Simulation summary

Calculations on FeBa₂As₂ (No. 72) with r2SCAN+rVV10 yield a log moment slope with log volume of 0.18 and a hydrostatic bulk modulus of 42.9 GPa.
Calculations on C₁₆H₂₀ClNO₂ (No. 2) with r2SCAN+rVV10 yield a computed band gap of 3.70 eV.
With DFT (r2SCAN), we obtain for Ta₂Nd₂O₇Cl₂ (No. 12) a quadrupole coupling size (Cl) of 6.73 MHz and a highest NQR line (Cl) of 3.73 MHz.
With r2SCAN+U, we obtain for CoSrO₃ (No. 33) an electron effective mass of 21.00 m_e.
Calculations on Y₅As₄S (No. 71) with DFT (r2SCAN) (remark: metallic, and in good metals electrons carry most of the heat) yield a bulk over shear modulus of 1.43, a longitudinal sound speed of 5.51 km/s, a transverse sound speed of 3.31 km/s, a mean sound speed of 3.66 km/s, a Debye temperature of 378 K and a minimum lattice thermal conductivity of 0.81 W/(m K).
With DFT (r2SCAN), we obtain for HfZrRh (I4mm) a unscreened plasma energy of free electrons of 4.13 eV, a least unscreened plasma energy over polarisations of 3.66 eV, a sunlight absorbed by an opaque piece of 41 %, a daylight through a 10 nm film of 17 % and a mean interband ε2 from 800 to 2500 nm of 37.
With r2SCAN+U, we obtain for CoMn₅P₆O₂₄ (No. 1) an elastic constant (C11) of 214 GPa, an elastic constant (C12) of 100 GPa, an elastic constant (C13) of 114 GPa, an elastic constant (C22) of 235 GPa, an elastic constant (C23) of 90.6 GPa and an elastic constant (C33) of 194 GPa.
Calculations on InLu₂ (No. 194) with DFT (r2SCAN) yield a unscreened plasma energy of free electrons of 3.49 eV, a least unscreened plasma energy over polarisations of 3.07 eV, a lowest plasmon of 13.60 eV, a plasmonic quality −ε1/ε2 at 633 nm of 0.47, a sunlight absorbed by an opaque piece of 45 % and a daylight through a 10 nm film of 33 %.
Calculations on C7H5NO5 (P-1) with r2SCAN with spin–orbit coupling yield a valence spin splitting of 0.00 meV, a valence spin splitting coefficient α of 0.00 eV Å, a conduction spin splitting of 0.00 meV and a conduction spin splitting coefficient α of 0.00 eV Å.
Calculations on Y₃Se₄ (No. 12) with r2SCAN+rVV10 yield a computed band gap of 0.00 eV.
Calculations on GeIrTe (P21) with DFT (r2SCAN) yield an electron density of states mass of 2.0 m_e, an effective density of conduction states at 300 K of 7.2e+19 per cm³, a distance to the next conduction band of 0.12 eV, a hole mass of 0.49 m_e, a hole density of states mass of 1.6 m_e and an effective density of valence states at 300 K of 5.2e+19 per cm³.
With r2SCAN+U, we obtain for CoFePO₄F (No. 9) a mean Bader basin volume (Co) of 9.8 Å³, a mean Bader basin volume (Fe) of 10.4 Å³, a mean Bader basin volume (P) of 2.7 Å³, a mean Bader basin volume (O) of 13.7 Å³ and a mean Bader basin volume (F) of 12.9 Å³.
Calculations on C₁₀H₁₀N₈Ni (No. 2) with r2SCAN+rVV10 yield a mean Bader charge (Ni) of 1.24 e, a mean Bader charge (C) of 0.20 e, a mean Bader charge (N) of -0.51 e and a mean Bader charge (H) of 0.08 e.
With DFT (r2SCAN), we obtain for PtAgZn6 (P-6m2) a states at the Fermi level per eV per atom of its element (Pt 5d) of 0.24, a states at the Fermi level per eV per atom of its element (Ag 4d) of 0.040 and a states at the Fermi level per eV per atom of its element (Zn 3d) of 0.007.
Calculations on Na₆Ge₂Se₇ (No. 15) with r2SCAN+rVV10 yield an electron effective mass of 0.40 m_e.
With DFT (r2SCAN), we obtain for Ca2Pd3InGa4 (P-4m2) a unscreened plasma energy of free electrons of 5.26 eV, a least unscreened plasma energy over polarisations of 3.48 eV, a lowest plasmon of 12.60 eV, a plasmonic quality −ε1/ε2 at 633 nm of 1.4, a sunlight absorbed by an opaque piece of 28 % and a daylight through a 10 nm film of 42 %.
With DFT (r2SCAN), we obtain for AlZn₃Mg₂ (No. 166) a reflectance (450 nm) of 81 %, a reflectance (550 nm) of 79 %, a reflectance (633 nm) of 80 % and a reflectance (650 nm) of 80 %.
With DFT (r2SCAN), we obtain for SnInRhBa (No. 160) a mean Bader basin volume (Ba) of 30.6 Å³, a mean Bader basin volume (Rh) of 25.9 Å³, a mean Bader basin volume (In) of 28.7 Å³ and a mean Bader basin volume (Sn) of 28.5 Å³.
Calculations on Au₄Cu₅ (No. 139) with DFT (r2SCAN) yield a permittivity at 633 nm (ε1) of -9.8 and a permittivity at 633 nm (ε2) of 8.6.
Calculations on GaInCr₄N₂ (No. 187) with DFT (r2SCAN) yield a nearest neighbours (Cr–N) of 2.02 Å, a nearest neighbours (Cr–Ga) of 2.67 Å and a nearest neighbours (Cr–In) of 2.87 Å.
Calculations on Fe₄V (No. 87) with DFT (r2SCAN) yield an elastic constant (C16) of 12.7 GPa.
Calculations on SrCu2Sb2 (P4/nmm) with DFT (r2SCAN) yield a computed band gap with spin-orbit coupling of 0.00 eV. In the lab, it shows a band gap of 0 eV (a metal, no gap).
With DFT (r2SCAN), we obtain for RhCo₂Ti₃ (No. 123) a permittivity at 633 nm (ε1) of 11 and a permittivity at 633 nm (ε2) of 17.
With r2SCAN+rVV10, we obtain for PdCu₂CsCl₈ (No. 12) a formation energy of -0.97 eV/atom.